DFT results

NbVAu2 in P4/mmm by r2SCAN+SOC => average volume per atom 16.2 A^3/atom
Na2CsNbO4 in I-42m by r2SCAN meta-GGA => average volume per atom 17.9 A^3/atom
K2PbS2O8 in R-3m by GGA-PBEsol => average volume per atom 13.9 A^3/atom [lab value: volume = 13.72 Å³/atom (diffraction)]
Cs2SeBr6 in Fm-3m by mBEEF => average volume per atom 38.0 A^3/atom
LiAgPbF6 in P312 by HSE06 hybrid DFT => average volume per atom 14.8 A^3/atom
Sn3Ge2SiN8 in R3m, P = 6 GPa by r2SCAN meta-GGA => average volume per atom 10.9 A^3/atom
α-WC, +1.5% (11-20) biaxial strain by r2SCAN meta-GGA => average volume per atom 10.6 A^3/atom [lab value: unstrained WC (P-6m2): volume = 10.32 Å³/atom (diffraction)]
Rb2Cu2SSe in Amm2 by GGA-PBEsol => average volume per atom 30.7 A^3/atom
RbTaF6 in Fm-3m, [001] axis strained uniaxially by +1% by GGA-PBEsol => average volume per atom 26.3 A^3/atom
Ba3Ag2Cd2As4 in P-3m1 by HSE06 hybrid DFT => average volume per atom 27.9 A^3/atom
ZnP2 in P-3m1 by rVV10 => average volume per atom 16.9 A^3/atom [lab value: ZnP2 (P41212): volume = 19.99 Å³/atom (diffraction)]
ordered CaTe0.2Se0.8 in Immm, P = 1.5 GPa by PET-MAD-S 1.6 (machine-learned potential) => average volume per atom 26.7 A^3/atom